Calculated properties

Pd6ZnIn5 in C2/m, Co substituting for Pd (next to 7 In, 6 Pd and 1 Zn), 1 in 12 by PBEsol -> electronic DOS in a window of about ±0.4 eV centered on the Fermi energy 0.404 states/eV per atom, DOS spin polarization near E_F -10.98 %, maximum site-projected spin moment 0.907 μ_B
Y₃IrPd₂Al₃ in P31m, No. 157 by SCAN+rVV10 -> electronic DOS in a window of about ±0.4 eV centered on the Fermi energy 0.676 states/eV per atom
Sc₃AuAl₂, (110) film, about 10 Å thick, with In for the outermost Al by r2SCAN -> electron work function 4.30 eV
Y₄Co₃Ga in Pmm2, No. 25 by HSEsol -> magnetic moment 0.30 μB/atom
Ca₂MgRh₂ in P4/mbm, No. 127 by r2SCAN -> cell volume per atom 21.2 Å³ per atom
Cs₂Sb₂Al₂O₇ (10-11) surface in P-3m1, No. 164, 8.7 Å film by HISS -> calculated min. direct gap 3.511 eV
Zr2Ni2Sb, (100) film, about 10 Å thick (on the ordered crystal's own axes), with Au for the outermost Ni by r2SCAN -> electronic DOS in a window of about ±0.2 eV centered on the Fermi energy 0.569 states/eV per atom
Mg4Se2I3Br in Cm by HSE06+D3(BJ) (remark: doubtful: it includes the strain energy of another functional's geometry) -> mixing energy relative to Mg₂SeI₂ and Mg₂SeBr₂ in the P-3m1 structure 3.830 meV/atom
Sr₂MgIr₄Ge₃ in P-4m2, No. 115 by HSE12s -> electronic DOS in a window of about ±0.4 eV centered on the Fermi energy 0.304 states/eV per atom
calcium pyrovanadate in C2/m, No. 12 by MVS (remark: doubtful) -> directionally averaged hole effective mass (harmonic mean) 3.190 m₀
YIrBi in P31m, No. 157, neutral vacancy on the Ir sublattice (next to 3 Bi and 6 Y), 27-atom cell by PBEsol -> electronic DOS in a window of about ±0.4 eV centered on the Fermi energy 0.460 states/eV per atom
Sn₃GeSSe₇ in P3m1, No. 156, As incorporated on the Se sublattice (site 6 of 7), 1 in 21 by PET-OMat-S+D3(BJ) (machine-learned potential) (remark: doubtful: it relaxed to a cell whose proportions differ from the given one's by over 8%) -> energy of substitution 1.37 eV
Ca₃ZnO in R-3m, No. 166, In incorporated on the Zn sublattice, 1 in 7 by r2SCAN -> energy of substitution -1.21 eV
Ag₂BiO₃ in Pnn2, No. 34 by LDA -> calculated maximum gap around the Fermi energy 1.094 eV, calculated E_LUMO − E_HOMO 0.517 eV [lab value: band gap 1.25 eV (orthorhombic Pnn2, ceramic, spectroscopic ellipsometry)]
MgHg₂Zn₂Te₅ in Imm2, No. 44 by HSE06 -> calculated min. direct gap 1.115 eV
Hf₂Ge in I4/mcm, No. 140, Sc incorporated on the Hf sublattice, 1 in 16 by SOGGA -> electronic DOS in a window of about ±0.4 eV centered on the Fermi energy 0.523 states/eV per atom
Nb₄W₃Mo₂ (10-10) surface in P-3m1, No. 164, 15.6 Å film by SevenNet-l3i5 (machine-learned potential) -> specific surface energy 3.06 J/m2
calcium hexafluorotitanate in Fm-3m, No. 225 by AM05 -> calculated maximum gap around the Fermi energy 4.834 eV, calculated E_LUMO − E_HOMO 4.834 eV
BaMo₂O₆ in C2/m, No. 12 by PBEsol (remark: doubtful) -> directionally averaged hole effective mass (harmonic mean) 1.715 m₀
NiAuSn₄ (010) surface in P2₁/c, No. 14, 12.7 Å film by r2SCAN -> electronic DOS in a window of about ±0.2 eV centered on the Fermi energy 0.473 states/eV per atom
Cu2MoSe4, sheet by rSCAN -> electron affinity χ 4.44 eV
TiPt₆Ga in P4/mmm, No. 123, Au incorporated on the Pt sublattice (next to 2 Ga, 8 Pt and 2 Ti), 1 in 24 by mBEEF (remark: doubtful: it includes the strain energy of another functional's geometry) -> energy of substitution 0.78 eV
Ba₂SrIrO₆ in C2/m, No. 12 by PBEsol -> cell volume per atom 15.4 Å³ per atom [lab value: Ba2SrIrO6 (R-3m): volume 15.63 Å³/atom (298 K, diffraction)]
BeCdSSe in P3m1, neutral S vacancy, 36-atom cell, from the pure elements by r²SCAN+D3(BJ)-ATM -> energy of formation 3.60 eV
tetragonal hafnium oxide, Fe incorporated on the Hf sublattice, 25% Fe by Hartree-Fock -> calculated E_LUMO − E_HOMO 6.305 eV
Ba₂PtCu in R3m, No. 160 by PBEsol (remark: without LO-TO splitting) -> highest-frequency Γ mode without LO–TO splitting 168 cm-1
Hf₃Ti₃CoSb₂ in P-62m, No. 189 by MACE-MPA-0 (machine-learned potential) -> cell volume per atom 19.1 Å³ per atom
In₂BiTe (001) surface in Cmcm, No. 63, 12.3 Å film by WC (remark: doubtful: it includes the strain energy of another functional's geometry) -> specific surface energy 0.27 J/m2
Hf₂N₂O (010) surface in P2₁/m, No. 11, 6.8 Å film by HISS -> ionisation energy 5.30 eV
Pd₁₄BiPbAs₄ in Cmmm, No. 65 by MS-B86bl -> electronic DOS in a window of about ±0.4 eV centered on the Fermi energy 0.438 states/eV per atom
ZnAlAsS in Cm by LDA -> calculated band-gap energy 1.16 eV
wurtzite-stannite copper cadmium germanium sulfide in Pmn2₁, No. 31, Au incorporated on the Cd sublattice, 12.5% Au by r2SCAN -> lattice parameter a 7.684 Å, b 6.523 Å, c lattice constant 6.292 Å, average distance from the dopant site to its 4 nearest neighbors 2.507 Å, change in average atomic volume -0.411 %